formula	space group	system	functional	remark	result	experiment
Ti2FeIr	P4/mmm	-	PBEsol+DMFT	-	max. long-lived d moment (PM state) 0.632 μ_B; largest instantaneous d-shell moment m_inst 1.771 μ_B; quasiparticle mass enhancement 1.600	-
Cd2InSbO6	R3	-	TASK	-	orientationally averaged effective hole mass (harmonic average) 2.323 m0	-
ordered Si0.3Ge0.7	I-4m2	+2.4% [100] uniaxial strain, lateral dimensions fixed	GFN1-xTB (tight binding)	-	strain energy 5.203 meV per atom; uniaxial stress (+ tensile, − compressive) 2.842 GPa	-
PSb2Te4	R-3m	-	rev-vdW-DF2	-	formation enthalpy 0.04 eV/atom	-
MgIn4Sb4S	R3m	-	hybrid DFT (HSE06)	doubtful: it includes the strain energy of another functional's geometry	formation enthalpy -0.40 eV/atom	-
LiAgAlInS4	I-4	+2.25% shear strain between [001] and [100]	GW (G₀W₀@HSE06)	-	computed smallest valence-to-conduction band gap at the same k-point 3.634 eV	-
3R-silver aluminum oxide	-	uniaxial strain ∥ [11-20]: -1.5%	DFT (r2SCAN)	-	V/N 10.9 Å^3/atom	unstrained AgAlO2 (P63/mmc): volume = 11.09 Å³/atom (diffraction)
Ca4Ni4Si3Ge	R3	+1.5% biaxial strain in the (0001) plane	DFT (r2SCAN)	-	cell parameter a 8.800 Å; c 10.46 Å; D_calc 3.920 g/cm³; ⟨dNN⟩ 2.457 Å; shortest Ca–neighbor distance in the first coordination shell 2.905 Å; maximum first-shell bond length around calcium 3.811 Å	-